First-principles data

formula, space group, theory, calculated bandgap [eV], experiment
Ac1 Nb1 O4, "I41/a, #88", HSE06, 6.05, -
LiIn2S4, Fd-3m, r²SCAN+rVV10, 0.00, -
Mg1 Te8 Zn7, "F-43m, #216", DD-r²SCANH with spin-orbit coupling, 2.31, -
Li2 Si1, "R-3m, #166", r²SCAN, 0.00, -
In4GaN5, P42/mnm, r²SCAN+rVV10, 0.44, "Ga0.2In0.8N (alloy, P63mc): band gap = 0.98 eV (film, 10 K, photoluminescence)"
Br1 Cl2 Sb1, "Pnma, #62", HSE06+D3, 4.32, -
Al1 Si1 Y2, "Amm2, #38", PBEsol, 0.00, -
Cs2 Pt1 Se16, "P-4b2, #117", HSE06, 1.66, -
germanium monosulfide, "C2/m, #12", HSE06, 1.48, GeS (orthorhombic): band gap = 1.6 eV (indirect)
Be1 Mg1 O4 Si1, "R3, #146", HSE06, 6.86, -
Cd4 Hg1 Te5, "R3m, #160", G0W0 with spin-orbit coupling, 0.97, "Cd4 Hg1 Te5 (alloy, F-43m): band gap = 1.05 eV (300 K, optical transmission)"
double perovskite LiLa2NbO6, -, HSE06, 5.08, -
As3 Ga1 In1 Pt1 Sr2, "P3m1, #156", r²SCAN, 0.00, -
Po1 Ra1, "Fm-3m, #225", HSE06, 2.21, -
As1 Ba1 Bi1 F5 Pb1 Tl1, "Pmn21, #31", HSE06, 0.69, -
Li3 Ta1 Te4, "P-43m, #215", r²SCAN, 2.02, -